Computed values

Within PBEsol, neutral In on the Cd site (In$_\text{Cd}$) in alpha-CdIn$_{2}$Se$_{4}$ (28-atom cell, from the pure elements) is found to have a defect formation enthalpy ΔH$_{f}$ of 0.71 eV.
Within PBEsol, substitutional Ga on the Hg site (Ga$_\text{Hg}$) in rhombohedral HgZnSe$_{2}$ (space group R3m) (under -1% of biaxial strain in the (0001) plane ({111} on the underlying cubic axes), 25% Ga) is found to have a cell length a of 4.108 Å, an average bond length at the dopant site (4 nearest neighbors) of 2.512 Å and a change in cell volume per atom of -0.068 %.
A sheet of 3R-MoSe2 (space group R3m) (2 layers) was studied in vdW-DF-C09 (remark: doubtful), where its IP equals 5.29 eV.
Within MACE-MPA-0 (machine-learned potential), a neutral missing O atom (V$_\text{O}$) (3-fold site) in orthorhombic MgSn$_{2}$O$_{4}$ (space group Imma) (28-atom cell, from the pure elements) is found to have a defect formation enthalpy ΔH$_{f}$ of 3.28 eV.
Within PBE+D3(BJ), a neutral Al vacancy (site 1 of 4) in In2Al2AsSb3 (space group Pm) (32-atom cell, from the pure elements) (remark: doubtful: it includes the strain energy of another functional's geometry) is found to have a defect formation enthalpy ΔH$_{f}$ of 2.04 eV.
Substitutional Te on the P site (Te$_\text{P}$) in monoclinic GaAl$_{2}$PAs$_{2}$ (space group Cm) (25% Te) was studied in PBEsol, where its calculated widest gap in the density of states around E$_{F}$ equals 1.166 eV and its calculated E$_{LUMO}$ − E$_{HOMO}$ equals 0.000 eV.
monoclinic ScAl$_{3}$O$_{6}$ (space group Cm) was studied in PBEsol, where its calculated widest gap in the density of states around E$_{F}$ equals 4.249 eV and its calculated E$_{LUMO}$ − E$_{HOMO}$ equals 4.249 eV.
Within PBEsol, Ca2NI (space group R-3m) is found to have a cell length a of 3.765 Å and a unit-cell parameter c of 21.65 Å. In the lab, it shows a = 3.809, c = 21.795 Å.
Within MACE-MPA-0 (machine-learned potential), substitutional Pt on the Fe site (Pt$_\text{Fe}$) in tetragonal FeNi$_{2}$ (space group I4/mmm) (1 in 9) is found to have a substitution energy E$_{sub}$ of -0.17 eV.
Within vdW-DF, a (001)-oriented eta-AuSn$_{4}$ surface (space group Ccce) (9.8 Å film) (remark: doubtful) is found to have an average DOS within approximately ±0.2 eV of the Fermi level of 0.533 states/eV per atom.
Within LDA, substitutional Ge on the P site (Ge$_\text{P}$) in rhombohedral InGaPAs (space group R3m) (1 in 7) is found to have a calculated E$_{LUMO}$ − E$_{HOMO}$ of 0.000 eV.
A neutral missing Sc atom (V$_\text{Sc}$) (site 2 of 3) in hexagonal MgSc$_{7}$ (space group P$\bar{6}$m2) (24-atom cell, Sc-rich) was studied in SevenNet-l3i5 (machine-learned potential), where its defect formation enthalpy ΔH$_{f}$ equals 1.65 eV.
Within PBE, tetragonal SrCaTiSnO$_{6}$ (space group I$\bar{4}$) is found to have a crystallographic density D$_{x}$ of 5.143 g/cm^3, an average distance from each atom to its closest neighbor of 2.095 Å, a cell length a of 5.585 Å, a unit-cell parameter c of 8.079 Å, a mean bond length at the Ti site for 6-fold coordination of 1.974 Å and a mean bond length at the Sn site for 6-fold coordination of 2.074 Å.
a (11$\bar{2}$0)-oriented trigonal PtNiAl$_{3}$ surface (space group P3m1) (8.3 Å film) was studied in r2SCAN+rVV10, where its E$_{surf}$ equals 1.90 J/m^2.
Within r2SCAN+rVV10, a (110)-oriented rock-salt CsCl surface (12.2 Å film) is found to have an electron affinity χ of 0.89 eV.
Within PBEsol, a neutral Si vacancy (site 3 of 3) in NbSi3C4 (space group P3m1) (32-atom cell) is found to have an average DOS within approximately ±0.4 eV of the Fermi level of 0.286 states/eV per atom.
Within SCAN, CoNi4Al5 (space group Cmmm) is found to have an average DOS within approximately ±0.4 eV of the Fermi level of 0.430 states/eV per atom, a spin polarization ratio near the Fermi energy of -5.01 % and a maximum site-projected spin moment of 0.971 Bohr magnetons.
rhombohedral BaPbS$_{2}$ (space group R$\bar{3}$m) was studied in GLLB-SC (remark: doubtful), where its hole eff. mass (directional harmonic avg.) equals 0.625 m₀.
tetragonal TaNbC$_{2}$ (space group P4/mmm) was studied in PET-OMAD-S (machine-learned potential), where its modulus of rigidity (Hill average) equals 142.2 GPa, its Hill-averaged Young's modulus equals 366.7 GPa and its ΔH$_{mix}$ relative to TaC (Fm$\bar{3}$m) and NbC (Fm$\bar{3}$m) equals -4.204 meV/atom.
Within PBEsol, a neutral Sr self-interstitial (Sr$_\text{i}$) in tetragonal LiSrN (space group P4$_{2}$/mmc) (24-atom cell, from the pure elements) (remark: doubtful: it includes the strain energy of another functional's geometry) is found to have a defect formation enthalpy ΔH$_{f}$ of 2.74 eV.
Within r2SCAN, Li substituting for Fe in a sheet of FeS (25% Li) (remark: doubtful) is found to have a work function Φ of 5.03 eV.
Within r2SCAN, a neutral missing In atom (V$_\text{In}$) in cubic Ni$_{2}$MnIn (space group Fm$\bar{3}$m) (32-atom cell) is found to have an average DOS within approximately ±0.4 eV of the Fermi level of 0.554 states/eV per atom, a spin polarization ratio near the Fermi energy of -33.32 %, a cell spin magnetic moment of 39.51 Bohr magnetons and a maximum site-projected spin moment of 3.932 Bohr magnetons.
A 2D slab of monoclinic HfSnSe$_{4}$ (space group C2/m) (1 layer) was studied in PBE+D3(BJ), where its average DOS within approximately ±0.2 eV of the Fermi level equals 0.203 states/eV per atom.
Ruddlesden-Popper Sr$_{2}$FeO$_{4}$ was studied in PET-OMat-S (machine-learned potential), where its atomic volume equals 13.6 Å³ per atom.
trigonal InGa$_{3}$Se$_{2}$S$_{2}$ (space group P3m1) was studied in LDA, where its hole eff. mass (directional harmonic avg.) equals 0.274 m₀ and its ΔH$_{mix}$ relative to In$_{2}$SeS (P$\bar{6}$m2) and Ga$_{2}$SeS (P$\bar{6}$m2) equals 24.46 meV/atom.
A sheet of HfTiS2Se2 (space group Pm) (1 layer) was studied in PBE+D3(BJ), where its energy of cleavage equals 0.47 J/m^2.
Within PBE0@PBE, a 2D slab of orthorhombic Sn$_{2}$NBr (space group Pmn2$_{1}$) (1 layer) is found to have an IP of 5.85 eV.
Substitutional Ga on the Al site (Ga$_\text{Al}$) in hexagonal Rh$_{3}$Al (space group P6$_{3}$/mmc) (1 in 6) was studied in PBEsol, where its substitution energy E$_{sub}$ equals 0.60 eV.
a (110)-oriented cubic LiMg$_{2}$Ga surface (space group Fm$\bar{3}$m) (9.2 Å film) was studied in r2SCAN (remark: doubtful), where its average DOS within approximately ±0.2 eV of the Fermi level equals 0.275 states/eV per atom.
Within LDA, a sheet of MnBi2P2I2 (space group R-3m) (2 layers) is found to have a work function Φ of 4.98 eV.
The (110) surface of thortveitite-type Mg2As2O7 (space group C2/m) (5.2 Å film) was studied in PBE, where its electron affinity χ equals 4.52 eV.
Within SevenNet-0 (machine-learned potential), a neutral Cl-on-Br antisite (site 1 of 2) in Li3Cl2Br (space group P3m1) (36-atom cell, from the pure elements) is found to have a defect formation enthalpy ΔH$_{f}$ of -0.50 eV.